Calculated properties

With DFT-r2SCAN, we obtain for LaCo2As2 (I4/mmm) (no spin) a volume of 17.4 Å³/atom. Experiment gives LaCo2As2 (I4/mmm) a volume of 17.21 Å³/atom (298 K, diffraction).
Calculations on N2S5O6 (P1) with r2SCAN+D4 yield a formation energy of -0.47 eV/atom.
With DFT-HSE06, we obtain for Cu2MgS2 (P-3m1) a calculated band gap of 2.06 eV.
With DFT-PBE, we obtain for Ca2Be2TiN4 (P21/m) a density of 3.12 g/cm³, an energy above competing phases of 80 meV/atom and a cohesive energy of 5.33 eV/atom.
Calculations on Ti9N (C2/m) with DFT-r2SCAN yield a volume of 16.0 Å³/atom.
Calculations on Hf3Ta2N3 (I4/mmm) with DFT-PBE yield a volume of 13.6 Å³/atom.
With DFT-r2SCAN, we obtain for SrRuZn2 (R-3m) (no spin) a formation energy of -0.10 eV/atom.
Calculations on MgFe2F7 (P1) with r2SCAN+U yield a volume of 11.7 Å³/atom.
Calculations on AgMnF3 (R3) with DFT-r2SCAN yield a density of 5.35 g/cm³, an energy above competing phases of 105 meV/atom and a cohesive energy of 3.92 eV/atom.
With r2SCAN+rVV10, we obtain for Eu2PO3N (Cmc21) a formation energy of -2.56 eV/atom.
With DFT-PBE, we obtain for ThUP2 (R-3m) a net magnetic moment of 0.00 μB/atom.
Calculations on Li2Ca4W2O11 (P1) with the learned potential PET-MAD, at its own relaxed structure and not DFT's yield a volume, as a learned potential alone relaxes it of 12.55 Å³ per atom, a formation energy, as a learned potential alone relaxes it of -2.802 eV per atom and an energy above rivals, as a learned potential alone relaxes it of 73 meV per atom.
With r2SCAN+D4, we obtain for Ag3BiS3 (P-1) a net magnetic moment of 0.00 μB/atom.
Calculations on CaPdAl2 (Cmcm) with DFT-r2SCAN yield a density of 4.16 g/cm³, an energy above competing phases of -20 meV/atom, a cohesive energy of 4.05 eV/atom and a states at Fermi level of 0.39 per eV per atom.
With DFT-r2SCAN, we obtain for Hf3Rh3Ge2Sb (P-62m) a formation energy of -0.86 eV/atom.
Calculations on UNiP (P63/mmc) with DFT-r2SCAN yield a density of 10.57 g/cm³, an energy above competing phases of -41 meV/atom, a cohesive energy of 5.50 eV/atom and a states at Fermi level of 0.51 per eV per atom.